Compound  Symmetry  System  Theory  Atomic volume [Å³/atom]  experiment
hafnium oxide (HfO2)  Pbcn, #60  +0.75% uniaxial strain along [001]  SevenNet-0 (machine-learned potential)  12.5  unstrained HfO2 (P21/c): volume = 11.53 Å³/atom (diffraction)
TaPdTe4  Cm  +1% biaxial strain in the (100) plane  r2SCAN+rVV10  26.9  -
EuAuZn2Ge  I4mm  -  r2SCAN  19.8  -
Al3B5N5P3  P3m1  -  SCAN+rVV10  10.5  -
FeCo2Ga  Fm-3m  at 4.5 GPa  r2SCAN  11.1  FeCo2Ga (Fm-3m) at ambient pressure: volume = 11.80 Å³/atom (diffraction)
NiAs-type titanium monoselenide  -  at 3 GPa  LDA  15.7  TiSe (P63/mmc) at ambient pressure: volume = 17.06 Å³/atom (diffraction)
PdCoFe2  I4/mmm, #139  -  EAM (force field)  12.5  -
SnCu8Ca4GeAs6  I-42m, #121  -  PBEsol  17.5  -
Ir6TaHf2Sc3  Cmmm, #65  -  SevenNet-l3i5 (machine-learned potential)  17.3  -
CuGeF6  R-3, #148  -  PBEsol  11.9  -
ZnInCsSe2  Cmme, #67  -  PBEsol  32.6  -
Ta4IrCu3  Pmmm  +1.5% uniaxial strain along [010]  SevenNet-0 (machine-learned potential)  15.3  -
wolframite-type nickel tungstate  -  -  PBEsol  10.4  volume = 10.65 Å³/atom (diffraction)
NiCuCoTi  F-43m, #216  -  revTPSS  11.7  -
TaGaPb4O8  Cmmm, #65  at 2 GPa  PET-MAD-S 1.6 (machine-learned potential)  14.1  -
PbCdTl2S4  P42/mcm, #132  -  r2SCAN  25.3  -
CuLuP2  P4/nmm, #129  -  r2SCAN  16.0  -
NiYGe2  Cmcm, #63  -  PBEsol  17.2  -
AuNi2La2  Cmmm, #65  -2.4% biaxial strain in the (001) plane  MACE-MPA-0 (machine-learned potential)  21.4  -
AtIBr2  Cmc21  at 4 GPa  rVV10  32.9  -
ZrHfCN  P4mm, #99  -  PBEsol  12.1  -
C7H7NO2S4  P21/c  -  HSE06+D3  12.2  volume = 11.97 Å³/atom (100 K, diffraction)
Cu6Rh2Mn  C2/m, #12  -  PBEsol  12.0  -
CrZr6As2  P-62m, #189  -  MS-PBEl  19.5  -